Task: estimate the OFR2 result for AuCoSn (I4/mmm, #139) (remark: doubtful: it includes the strain energy of another functional's geometry).
Answer: energy of formation 0.06 eV/atom

Q: What does MACE-MPA-0 (machine-learned potential) give for BaMgO6TaY (F-43m, #216)?
A: The volume is 13.1 Å³/atom.

Q: What does DD-PBE0 give for ordered Cd0.25Hg0.25Zn0.5S (I-42m, #121) (+2% uniaxial strain along [001])?
A: The calculated band gap is 1.83 eV.

Q: What does DFT (r2SCAN) give for Cu2Hf (I4/mmm, #139) (on the lattice of HfAu2)?
A: The mean distance to the nearest neighbour is 2.863 Å and the mean distance from the Cu site to its 10 nearest neighbours is 2.895 Å.

Q: What does DFT (r2SCAN) give for InLi7 (P-1, #2)?
A: The volume is 19.3 Å³/atom.

Measurements on AlB2Mn2 (Cmmm) find an ordered moment of 0.71 μB (for Mn, 1.6 K, neutron powder diffraction).
Task: estimate the DFT (LDA) result for AlB2Mn2 MAB phase (spins 120° spiral).
Answer: density of states within about 0.4 eV of the Fermi level 0.617 states/eV per atom and largest spin moment on one atom 0.000 μB

Task: estimate the PET-MAD-S 1.6 (machine-learned potential) result for MgLi2SnSe4 (I-4).
Answer: elastic constant C44 22.40 GPa, Poisson's ratio (Hill average) 0.301, longitudinal speed of sound in a polycrystal 3.706 km/s, transverse speed of sound in a polycrystal 1.978 km/s and elastic Debye temperature 222.6 K

Q: What does PET-OMat-S (machine-learned potential) give for CoPtSi2Zr2 (C2/m, #12)?
A: The bulk modulus is 173 GPa.

Q: What does DFT (r2SCAN) give for GaMn2O6V (R3, #146)?
A: The density is 5.364 g/cm³, the mean distance to the nearest neighbour is 1.936 Å, the lattice constant a is 5.062 Å, the lattice constant c is 13.67 Å and the mean distance from the Mn site to its 6 nearest neighbours is 2.051 Å.

Q: What does DFT (r2SCAN) give for Sc2In3B2N7 (I4mm)?
A: The density is 5.807 g/cm³, the mean distance to the nearest neighbour is 1.863 Å, the lattice constant a is 3.237 Å, the lattice constant c is 30.23 Å and the mean distance from the B site to its 6 nearest neighbours is 2.149 Å.

Q: What does DFT (r2SCAN) give for CoNiPt2W2 (P4mm, #99)?
A: The transverse speed of sound in a polycrystal is 2.690 km/s and the elastic Debye temperature is 371.4 K.

In experiments on unstrained Au3Cu (ordered L1_2, Pm-3m), the band gap is 0 eV (metallic, no gap).
Q: What does DFT (r2SCAN) give for Au3Cu (Pmmn, #59) (+0.8% biaxial strain in the (001) plane)?
A: The calculated band gap is 0.00 eV.

Q: What does r²SCAN+SOC give for Cu6Si (R-3m)?
A: The density of states within about 0.2 eV of the Fermi level is 0.274 states/eV per atom.

Task: estimate the DFT (PBEsol) result for Al2FeZr6 (P-62m, #189).
Answer: density of states within about 0.2 eV of the Fermi level 1.089 states/eV per atom

Q: What does DFT (r2SCAN) give for AgAl5CuPt (P3m1, #156)?
A: The volume is 15.7 Å³/atom.

Task: estimate the PET-OMat-S (machine-learned potential) result for Zn3Al2S5Se (R3) (remark: without LO-TO splitting).
Answer: top optical phonon 417 cm-1

Task: estimate the DFT (PBEsol) result for Mg4CuO5 (Immm).
Answer: spin polarisation near the Fermi level -61.80 % and largest spin moment on one atom 0.553 μB

Q: What does DFT (LDA) give for KO8S2V (C2/m, #12)?
A: The density of states within about 0.4 eV of the Fermi level is 0.288 states/eV per atom, the spin polarisation near the Fermi level is 100 % and the largest spin moment on one atom is 1.825 μB.

Q: What does r²SCAN+rVV10 give for C18H4I4N4S4 (P-1, #2) (at 4 GPa)?
A: The volume is 13.2 Å³/atom.

Task: estimate the DFT (r2SCAN) result for CuPPt5 (P4/mmm, #123) (-1.5% biaxial strain in the (001) plane).
Answer: volume 14.7 Å³/atom

As measured, LaSb (Fm-3m) has a volume of 34.17 Å³/atom (diffraction).
Q: What does SCAN give for LaSb (P4/mmm, #123)?
A: The volume is 30.0 Å³/atom.

Task: estimate the DFT (PBEsol) result for ordered SrHf0.5Ti0.5O3 (I4/m, #87) (+3% shear strain between [001] and [110]) (remark: doubtful).
Answer: mean electron mass 0.76 m_e

Task: estimate the DFT (r2SCAN) result for C3Mo2Ti2 (R-3m, #166).
Answer: volume 11.5 Å³/atom

Q: What does DFT (r2SCAN) give for BIn3N3P (Cm, #8)?
A: The volume is 15.3 Å³/atom.